Computed values

IrCu2Al3 (space group Fmm2) / MACE-MPA-0 (machine-learned potential) / V/N: 14 Å3/atom
AlBP2 (space group Cm) / PBE / V/N: 18 Å3/atom
KNbS2 (space group No. 194) / PBE / V/N: 20 Å3/atom [measured: volume = 19.65 Å³/atom (diffraction)]
EuAu2Sn (space group No. 225), (110) biaxial strain, ε = +1.2% / MACE-MPA-0 (machine-learned potential) / V/N: 24 Å3/atom
Zr9V4Cr (space group No. 194) / PBE / V/N: 20 Å3/atom
TaNbP2 (space group P-6m2), at 3 GPa / r²SCAN+rVV10 / V/N: 16 Å3/atom
AgCuAl (space group No. 160) / PBEsol / V/N: 15 Å3/atom
SbNbSe4 (space group No. 65) / PBE / V/N: 27 Å3/atom
HfMo2N3 (space group No. 71) / PBE / V/N: 11 Å3/atom
Ir2Ni2SiGe3 (space group No. 6), P = 12 GPa / PET-OMat-S (machine-learned potential) / V/N: 14 Å3/atom
MgS (space group F-43m) / PBE / V/N: 23 Å3/atom [measured: MgS (Fm-3m): volume = 17.61 Å³/atom (diffraction)]
MoPb2 (space group P6222) / SevenNet-l3i5 (machine-learned potential) (remark: doubtful: it relaxed to a cell whose proportions differ from the given one's by over 8%) / V/N: 24 Å3/atom